Computed values

crystal, symmetry, functional, remark, formation energy [eV/atom], measured
BiSrKI6, "P312, No. 149", WC, -, -1.37, -
LaTeO, I4/mmm, GGA-PBEsol, -, -2.48, -
TiRuAgPt, Pmmm, BEEF-vdW, -, -0.25, -
In4Co, "Pm-3m, No. 221", SOGGA, -, 0.08, -
MoNbV2C3, "R3m, No. 160", vdW-DF-cx, -, -0.37, -
MoV5, "P4/mmm, No. 123", RPA@r2SCAN, -, -0.03, -
arsenic triselenide (As2Se3), "C2/m, No. 12", SevenNet-0+D3(BJ) (machine-learned potential), -, -0.14, "As2Se3 (monoclinic, P21/c): formation enthalpy -102.5 kJ/mol (298.15 K)"
Re2Fe2TiSc, "Imm2, No. 44", r²SCAN, doubtful, -0.20, -
SnCuO2, "P63/mmc, No. 194", DFT-LDA, doubtful, -0.81, -
Ga2Cu3Ni, "P-3m1, No. 164", r²SCAN, -, 0.07, -
potassium hexafluoropalladate(IV) (K2PdF6), "P-3m1, No. 164", r²SCAN, -, -2.34, "formation enthalpy -2040 kJ/mol (at 298 K, by solution calorimetry)"
Mg3Y6AlIn2, Immm, GGA-PBEsol, -, -0.36, -
W2TaMo2N5, "P3m1, No. 156", DFT-LDA, -, -0.81, -
ordered Cd0.6Zn0.4Te, "Imm2, No. 44", rev-vdW-DF2, doubtful: it includes the strain energy of another functional's geometry, -0.39, -
Zr2N, R-3m, r²SCAN, -, -1.31, -
AgLiSe, "Cmme, No. 67", SCAN, -, -0.74, -
ordered W0.75Mo0.25, "Pm-3n, No. 223", GGA-PBEsol, -, 0.11, -
SnV4C2Se, "P-6m2, No. 187", HSE, doubtful: it includes the strain energy of another functional's geometry, -0.54, -
CuHfSi2, "P4/nmm, No. 129", r2SCAN+SOC, -, -0.47, -
PtMn2Ge, "P4/mmm, No. 123", GGA-PBEsol, -, -0.22, -
LiTiPdGa, F-43m, BEEF-vdW, -, -0.51, -
AgPt2Hf, "I4/mmm, No. 139", BEEF-vdW, doubtful: it includes the strain energy of another functional's geometry, -0.72, -
PdIr, "P-6m2, No. 187", HSE, -, 0.25, -
KInH2, Cmcm, r²SCAN, -, -0.23, -
MgSc2O4, "R3m, No. 160", r²SCAN, -, -3.52, -
CuCo2Ta3, "P-3m1, No. 164", PET-OMat-S (machine-learned potential), -, -0.02, -
CuLa2Si, "Amm2, No. 38", r²SCAN, -, -0.50, -
ZnAu, "Pmma, No. 51", PBEsol+D3(BJ), doubtful, -0.23, ZnAu (Pm-3m): formation enthalpy -0.239 eV/atom (298 K)
Nb2VZn, P4/mmm, r²SCAN, -, -0.03, -
Hf6CdAg5, Cmm2, PET-OMat-S (machine-learned potential), -, -0.12, -
AuIn2Ag, "I4mm, No. 107", optB88-vdW, doubtful: it includes the strain energy of another functional's geometry, -0.03, -
GaZn2Pt, "P4/mmm, No. 123", r²SCAN, -, -0.35, -